LaBiAl2O6 (R32, No. 155)
functional: MACE-MPA-0 (machine-learned potential)
remark: without LO-TO splitting
highest phonon wavenumber at q = 0 (without LO–TO splitting): 706 cm-1

MoPtSe4 (C2/m, No. 12)
functional: r²SCAN+rVV10
density ρ: 7.848 g/cm3
average nearest-neighbour interatomic distance: 2.533 Å
lattice parameter along the a axis: 12.82 Å
unit-cell parameter b: 3.533 Å
unit-cell edge length c: 6.495 Å
cell angle beta (conventional cell): 119.2 degrees

In2GaAlSb4 (R3m, No. 160)
functional: DFT (PBEsol)
bulk modulus K: 47 GPa

Ba3Cr2SnO9 (P6_3mc, No. 186)
functional: PBE+U
largest single-site spin moment (m_max): 2.860 Bohr magnetons

BaAgAs (P6_3/mmc, No. 194)
functional: DFT-LDA
density ρ: 6.853 g/cm3
average nearest-neighbour interatomic distance: 2.875 Å
lattice parameter along the a axis: 4.517 Å
unit-cell edge length c: 8.781 Å
Ba-site bond length averaged over the 12 nearest neighbours: 3.409 Å
observed: a = 4.607, c = 8.915 Å (powder XRD)

Nb3MoS8 (P-6m2, No. 187)
functional: TPSS
total magnetic moment per atom: 0.00 μ_B/atom

Ti2Nb3N5 (C2/m)
functional: PET-MAD-S 1.6 (machine-learned potential)
bulk modulus K: 273 GPa

Ba2Au3Sb3O8 (R32, No. 155)
functional: MACE-MPA-0 (machine-learned potential)
enthalpy of formation: -1.15 eV/atom

gallium orthotantalate (Pmc2_1, No. 26)
functional: MACE-MPA-0 (machine-learned potential)
G_Hill: 43.83 GPa
Hill-averaged Young's modulus: 110.9 GPa
νH: 0.265
polycrystalline longitudinal sound velocity: 4.460 km/s
transverse sound velocity vt of the polycrystalline aggregate: 2.522 km/s
Debye temperature from elastic constants: 358.5 K

Bi2RuFeO6 (R3, No. 146), +2% biaxial strain in the (0001) plane
functional: DFT (PBEsol)
lattice parameter along the a axis: 5.730 Å
unit-cell edge length c: 12.85 Å
density ρ: 9.147 g/cm3
average nearest-neighbour interatomic distance: 2.089 Å
min. Ru–1NN distance: 2.033 Å
longest Ru bond length in the first coordination shell: 2.035 Å

fcc elemental tantalum
functional: r²SCAN+SOC
N(E) within ~0.2 eV of EF: 1.168 states/eV per atom
mean Fermi speed: 5.628 10⁵ m/s

Ta5NbC3N3 (Imm2, No. 44)
functional: DFT (PBEsol)
enthalpy of formation: -0.81 eV/atom

Ga2SiO5 (Pnnm, No. 58), +0.5% biaxial strain in the (010) plane
functional: DFT (PBE)
longest O bond length in the first coordination shell: 1.913 Å
ε⊥ (normal to the (010) plane): -0.411 %

ScVInC (P-6m2, No. 187)
functional: DFT (PBE)
calculated E_gap: 0.00 eV

anatase-type zirconium oxide, -1% biaxial strain in the (110) plane
functional: rigid-ion Morse (force field)
volume: 14.1 Å³/atom
observed: unstrained ZrO2 (P21/c): volume = 11.73 Å³/atom (298 K, diffraction)

SnGe7 (Pmm2, No. 25)
functional: DFT (r2SCAN)
lattice parameter along the a axis: 4.089 Å
unit-cell parameter b: 8.191 Å
unit-cell edge length c: 5.792 Å
density ρ: 5.367 g/cm3
average nearest-neighbour interatomic distance: 2.480 Å